First-principles data

Crystal  Space group  Functional  Result  experiment
AgZnGaTe3(010) surface  No. 20  r²SCAN+rVV10  surface energy per unit area 0.5 J m⁻²  -
Er2CuGa  No. 123  r2SCAN meta-GGA  mass per unit volume 9.32 g/cm^3; decomposition energy ΔEd (compound minus competing phases) 40 meV per atom; electronic density of states at the Fermi level N(EF) 0.54 per eV per atom  -
orthorhombic LaScO3  Pnma  HSE06 hybrid DFT  calculated minimum direct band gap 5.85 eV; calculated band gap with SOC 5.82 eV  band gap 6.0 eV (onset of optical conductivity)
FeNi  No. 227  r2SCAN meta-GGA  elastic shear modulus 75 GPa; Young's modulus E 199 GPa  -